| Compound | Symmetry | Functional | Remark | Enthalpy of formation [eV per atom] | expt. |
|---|---|---|---|---|---|
| Cs2KHfOF5 | I4mm, tetragonal | MS2 | doubtful: it includes the strain energy of another functional's geometry | -3.08 | - |
| Rh2Zn3Pt3 | C222 | PBEsol | - | -0.28 | - |
| Ni2CuSn4 | R-3m | r²SCAN+rVV10 | - | -0.15 | - |
| ScNaV2O7 | C2, monoclinic | r²SCAN | - | -2.89 | - |
| cubic barium zirconate | - | HSE06 | - | -3.42 | formation enthalpy -1779.5 kJ/mol (298 K) |
| SrCa2Al4O9 | R32, rhombohedral | MACE-MPA-0+D3(BJ) (machine-learned potential) | - | -3.17 | - |
| CrPd3As2 | Ibam | r²SCAN+rVV10 | doubtful: it includes the strain energy of another functional's geometry | -0.28 | - |
| Mn2CoPt2Ni3 | Amm2 | PET-OMat-S (machine-learned potential) | - | -0.19 | - |
| Ag7Cu | P4/mmm, tetragonal | vdW-DF-cx | doubtful: it includes the strain energy of another functional's geometry | 0.03 | - |
| Ba3GeO5 | P-43m | MS2 | - | -2.48 | - |
| Hf2TeSH2Br2 | Pm | RPA@r²SCAN | - | -1.19 | - |
| Pt2Al3 | P-3m1, trigonal | r²SCAN | - | -1.07 | formation enthalpy -475 kJ/mol (quoted from the de Boer and Pretorius compilations) |
| LiIrGe2O6 | R3 | PBEsol | - | -1.43 | - |
| In2BiSe | Imma | PBEsol | - | -0.17 | - |
| Cs2CuBrCl6 | I4/mmm | PBEsol | - | -1.12 | - |
| Zr2Se3 | R-3, rhombohedral | r²SCAN | - | -1.57 | - |
| CaInCl6 | Fm-3m, cubic | LDA | - | -1.49 | - |
| Al3In2P2Sb3 | Cm, monoclinic | PBEsol | - | -0.19 | - |
| Ti4Ni5Ga | P4/mmm, tetragonal | r²SCAN | - | -0.38 | - |
| Cu2Ge2SSe3 | Cmmm, orthorhombic | PBEsol+D3(BJ) | doubtful: it includes the strain energy of another functional's geometry | -0.14 | - |
| Ca4Te3S | Pm-3m | r²SCAN | - | -1.97 | - |
| YInIr2O7 | Imma, orthorhombic | HSE06 | - | -1.62 | - |
| Sn4Cd2S3Te3 | Pm, monoclinic | r²SCAN | doubtful: it includes the strain energy of another functional's geometry | -0.36 | - |
| SnGe10C3 | Imm2, orthorhombic | BEEF-vdW | doubtful: it includes the strain energy of another functional's geometry | 0.67 | - |